Q: What does DFT-PBEsol give for NbMoIr₆ (P-6m2) (P = 2.5 GPa)?
A: The atomic volume is 14.3 Å^3/atom.

Q: What does DFT-PBEsol give for Mg₃SeTe₂ (Imm2) (ε_biax = +1.5% in the (010) plane)?
A: The atomic volume is 31.3 Å^3/atom.

Task: estimate the DFT-PBEsol result for TiMo₃N₂ (Imm2).
Answer: atomic volume 11.7 Å^3/atom

Task: estimate the CHGNet 0.3.0+D3(BJ) (machine-learned potential) result for InAsO₄ (P3₁21) (ε_biax = +2.4% in the (0001) plane).
Answer: atomic volume 14.4 Å^3/atom

Task: estimate the rev-vdW-DF2 result for SnCd₃Se₃Te (P4mm).
Answer: atomic volume 25.5 Å^3/atom

Task: estimate the MACE-MPA-0 (machine-learned potential) result for LiPdAl₂ (Fm-3m).
Answer: atomic volume 14.2 Å^3/atom
In the lab, it shows a volume of 13.81 Å³/atom (diffraction).

Q: What does rev-vdW-DF2 give for ordered SnS₀.₂₅Se₀.₅Te₀.₂₅ (Pm)?
A: The atomic volume is 28.0 Å^3/atom.

Q: What does DFT-PBE give for SrSnO3 (P4/mbm) (+1.6% biaxial strain in the (001) plane)?
A: The atomic volume is 14.1 Å^3/atom.
Experiment gives unstrained SrSnO3 (Pnma) a volume of 13.13 Å³/atom (diffraction).

Q: What does PET-OMAD-S (machine-learned potential) give for PbF₂ (Fm-3m)?
A: The atomic volume is 17.1 Å^3/atom.
Experimentally, PbF2 (Fm-3m) has a volume of 18.02 Å³/atom (diffraction).

Q: What does DFT-PBEsol give for AlMoN₂ (P-3m1) (P = 1.5 GPa)?
A: The atomic volume is 9.1 Å^3/atom.

Q: What does MACE-MPA-0+D3(BJ) (machine-learned potential) give for ZrTiO4 (I-4m2) (-1% biaxial strain in the (001) plane)?
A: The atomic volume is 13.1 Å^3/atom.

Task: estimate the DFT-PBEsol result for Cu2GaScO4 (P-3m1).
Answer: atomic volume 11.8 Å^3/atom

Task: estimate the PET-OMat-S (machine-learned potential) result for corundum-type V2O3 (R-3c) (-1.5% uniaxial strain along [0001]) (remark: doubtful: it relaxed to a cell whose proportions differ from the given one's by over 8%).
Answer: atomic volume 10.7 Å^3/atom
In the lab, unstrained V2O3 (R-3c) shows a volume of 9.91 Å³/atom (diffraction).

Q: What does MACE-MPA-0 (machine-learned potential) give for ordered Mg₀.₂₅Hg₀.₅Zn₀.₂₅O (Pmmm) (P = 8 GPa)?
A: The atomic volume is 12.3 Å^3/atom.

Q: What does PET-OMat-S (machine-learned potential) give for rock-salt MgS (Fm-3m) (+1.5% biaxial strain in the (111) plane)?
A: The atomic volume is 18.2 Å^3/atom.
Experimentally, unstrained MgS (Fm-3m) has a volume of 17.61 Å³/atom (diffraction).

Q: What does DFT-r2SCAN give for Hf₅C₂N₃ (R-3m)?
A: The atomic volume is 12.0 Å^3/atom.